rutile NiF2 (P42/mnm) / revPBE / G (polycrystalline average): 39.4 GPa / polycrystalline elastic modulus E: 104 GPa / ν (polycrystalline): 0.316 / single-crystal elastic constant C11: 118 GPa / single-crystal elastic constant C12: 79.7 GPa / single-crystal elastic constant C13: 71.0 GPa; vs observed: shear modulus = 45.2 GPa (single crystal, Voigt-Reuss-Hill average of measured single-crystal constants), Poisson's ratio = 0.331 (rutile, 300 K, Hill average from single-crystal elastic constants, ultrasonic pulse), C11 = 145 GPa (300 K, ultrasonic pulse superposition), C12 = 110.4 GPa (300 K, ultrasonic pulse superposition), C13 = 90.9 GPa (300 K, ultrasonic pulse superposition)
perovskite neodymium scandate, using the r²SCAN-relaxed structure / r2SCAN with independent particles and HSE06's gap, at long wavelengths / optical refractive index: 2.03 / birefringence Δn: 0.0471; vs observed: NdScO3 (Pnma): refractive index = 2.15 (film, ellipsometry at 400 nm)
KInSe₂ (C2/c) / LAK / ΔE_f: -1.14 eV per atom
Ba₃V₄O₁₃ (C2/c) / RPBE (remark: it relaxed far from the starting structure) / atomic volume: 18.7 Å3/atom; vs observed: volume = 16.68 Å³/atom (diffraction)
A15 trichromium silicide / HSE06 / ΔE_f: -0.05 eV per atom; vs observed: formation enthalpy = -30 kcal/mol, or -0.325 eV/atom (298 K)
Ni2ZrAl (Fm-3m) / revPBE / magnetic moment per atom: 0.00 μB/atom
α-titanium silicocarbide / SCAN / v_L: 9.36 km s⁻¹ / transverse acoustic velocity: 5.75 km s⁻¹ / Debye temperature T_D: 827 K; vs observed: longitudinal speed of sound = 9100 m/s (312 MAX phase), transverse speed of sound = 5.61 km/s (polycrystal), Debye temperature = 804 K (polycrystal, from elastic constants)
orthorhombic lanthanum gallate / PBE0 / atomic volume: 11.8 Å3/atom; vs observed: volume = 11.74 Å³/atom (diffraction)
Na3Si17 (Fd-3m) / HSEsol / unit-cell parameter a: 14.636 Å; vs observed: a = 14.717 Å (single crystal, X-ray diffraction from)
Fe2Ge3 (P-4c2) / optB86b-vdW / calculated direct band gap: 0.13 eV
erbium disilicide (P6/mmm) / SCAN / ΔE_f: -0.46 eV per atom
Cs₂HgSe₂ (Pbam) / PBEsol / ΔE_f: -0.87 eV per atom
GdPd (Cmcm) / PET-OMATPES (a learned potential that was trained on r2SCAN), at its own relaxed structure and not DFT's / ΔE_f: -0.88 eV per atom; vs observed: formation enthalpy = -165 kJ/mol, or -0.856 eV/atom (298 K, high temperature calorimetry)
cubic CaZrO3 (Pm-3m) / PBE0 / ΔE_f: -3.26 eV per atom; vs observed: CaZrO3 (perovskite, Pnma): formation enthalpy = -1766.9 kJ/mol, or -3.6625 eV/atom (298.15 K)
chalcopyrite silver gallium telluride / rev-vdW-DF2 (remark: without LO-TO splitting) / top zone-centre optical mode: 194 cm-1
CdI2-type cobalt iodide, at the r2SCAN+U+rVV10 geometry / r2SCAN+U+rVV10 with independent particles and HSE06's gap, where absorption reaches 1 per μm / calculated optical gap E_opt: 2.92 eV
cadmium chromium selenide spinel / RPBE / static dielectric constant κ: 15.2; vs observed: static permittivity = 10.27 (spinel, 79 K)
rocksalt cesium fluoride (Fm-3m) / PBE+D3 (remark: of the electrons alone, at long wavelengths) / optical refractive index: 1.53 / birefringence Δn: 0.000; vs observed: refractive index = 1.478 (at 589.3 nm, immersion method)
rutile stannic oxide / RPBE / static dielectric constant κ: 13.5; vs observed: static permittivity = 9 (ceramic)
iodargyrite (silver(I) iodide) / r²SCAN / ΔE_f: -0.31 eV per atom; vs observed: formation enthalpy = -14.9 kcal/mol (hexagonal)
magnesia / optB86b-vdW / G (polycrystalline average): 126 GPa / polycrystalline elastic modulus E: 298 GPa / ν (polycrystalline): 0.181 / single-crystal elastic constant C11: 291 GPa / single-crystal elastic constant C12: 88.1 GPa / single-crystal elastic constant C13: 88.1 GPa; vs observed: shear modulus = 129 GPa (treated as isotropic solid), Young's modulus = 300 GPa (cubic, polycrystal, 293 K), Poisson's ratio = 0.18 (298 K), C11 = 297.08 GPa (single crystal, 298 K), C12 = 95.4 GPa (rocksalt, single crystal, Brillouin scattering)
CaMn₂O₄ (Pbcm) / vdW-DF-cx / ΔE_f: -2.24 eV per atom
europium hexaboride (Pm-3m) / revPBE+D3 / single-crystal elastic constant C33: 458 GPa / single-crystal elastic constant C44: 66.7 GPa / single-crystal elastic constant C66: 66.7 GPa; vs observed: C44 = 60 GPa (single crystal, 200 K, ultrasonic)
clausthalite (lead(II) selenide) / rev-vdW-DF2 / atomic volume: 29.3 Å3/atom; vs observed: volume = 28.67 Å³/atom (298 K, diffraction)